First-principles data

When Pd2PtFeMn2 [P4mm, no. 99] (ε_[110] = +3%, uniaxial) is calculated with r2SCAN meta-GGA (remark: not the ground state), the a-axis length is 2.926 Å, the unit-cell parameter c is 10.38 Å, the theoretical density is 10.72 g/cm^3, the average nearest-neighbor distance ⟨d_NN⟩ is 2.658 Å, the shortest Fe–neighbor distance in the first coordination shell is 2.619 Å and the maximum distance from Fe to its first-shell neighbors is 2.926 Å.
We ran r²SCAN+D3(BJ) on Sn2ZrSe6 [P-3m1, no. 164] and found that its a-axis length is 3.813 Å, its theoretical density is 5.688 g/cm^3 and its average nearest-neighbor distance ⟨d_NN⟩ is 2.704 Å.
We ran DFT (PBEsol) on Be2KBO3F2 [R32, no. 155] and found that its a-axis length is 4.432 Å, its unit-cell parameter c is 18.80 Å, its theoretical density is 2.397 g/cm^3 and its average nearest-neighbor distance ⟨d_NN⟩ is 1.598 Å. In the lab, it shows a = 4.429 Å (R32 layered structure, 300 K, synchrotron powder XRD) and a density of 2.4 g/cm³ (single crystal).
We ran r2SCAN meta-GGA on Ba2ZnCd [Imm2] (remark: doubtful: the k-mesh, or the interpolation on it, may be too coarse) and found that its a-axis length is 4.052 Å, its cell parameter along the b axis is 5.851 Å and its unit-cell parameter c is 11.58 Å.
When Ta5S8 [C2/m] (at 6 GPa) is calculated with r²SCAN+D3(BJ), the a-axis length is 24.60 Å, the cell parameter along the b axis is 3.210 Å, the unit-cell parameter c is 5.660 Å, the theoretical density is 8.835 g/cm^3, the average nearest-neighbor distance ⟨d_NN⟩ is 2.425 Å and the shortest S–neighbor distance in the first coordination shell is 2.398 Å.
We ran HSE06 hybrid DFT on Al5N3PAs [Imm2] and found that its a-axis length is 3.471 Å, its cell parameter along the b axis is 3.471 Å, its unit-cell parameter c is 23.23 Å, its theoretical density is 3.356 g/cm^3 and its average nearest-neighbor distance ⟨d_NN⟩ is 2.063 Å.
We ran HSE06 hybrid DFT on SnPb2TeO4Br2 [Amm2] and found that its a-axis length is 5.545 Å, its cell parameter along the b axis is 5.673 Å, its unit-cell parameter c is 13.01 Å, its theoretical density is 7.178 g/cm^3, its average nearest-neighbor distance ⟨d_NN⟩ is 2.376 Å and its shortest Te–neighbor distance in the first coordination shell is 1.993 Å.
We ran DFT (PBEsol) on Ni3In2Se2 [R-3m] (-0.5% uniaxial strain along [1-100]) and found that its a-axis length is 5.332 Å, its unit-cell parameter c is 14.10 Å, its theoretical density is 8.060 g/cm^3, its average nearest-neighbor distance ⟨d_NN⟩ is 2.403 Å, its shortest Ni–neighbor distance in the first coordination shell is 2.271 Å and its maximum distance from Ni to its first-shell neighbors is 2.271 Å. Measurements on unstrained Ni3In2Se2 (R-3m) find a = 5.414, c = 14.202 Å (293 K, X-ray diffraction).
When RhCa8 [Fm-3m, no. 225] is calculated with r2SCAN meta-GGA, the a-axis length is 11.21 Å, the theoretical density is 1.997 g/cm^3 and the average nearest-neighbor distance ⟨d_NN⟩ is 3.021 Å.
We ran r²SCAN+D3(BJ) on VP2S6 [R3] and found that its a-axis length is 5.886 Å, its unit-cell parameter c is 18.76 Å, its theoretical density is 2.702 g/cm^3 and its average nearest-neighbor distance ⟨d_NN⟩ is 2.067 Å.
We ran r²SCAN+D3(BJ) on C5H6IN3O2 [P212121, no. 19] (at p = 0.5 GPa) and found that its a-axis length is 6.683 Å, its cell parameter along the b axis is 8.712 Å, its unit-cell parameter c is 13.57 Å, its theoretical density is 2.244 g/cm^3, its average nearest-neighbor distance ⟨d_NN⟩ is 1.201 Å and its shortest O–neighbor distance in the first coordination shell is 1.229 Å. Measurements on C5H6IN3O2 (P212121) find a = 6.702, b = 9.243, c = 13.476 Å (single crystal, 173 K, single-crystal X-ray diffraction, on the paper's own axes).
When Sn3Pb4S7 [Imm2, no. 44] is calculated with r2SCAN meta-GGA, the a-axis length is 4.175 Å, the cell parameter along the b axis is 5.911 Å, the unit-cell parameter c is 29.25 Å, the theoretical density is 6.483 g/cm^3, the average nearest-neighbor distance ⟨d_NN⟩ is 2.925 Å and the shortest Pb–neighbor distance in the first coordination shell is 2.952 Å.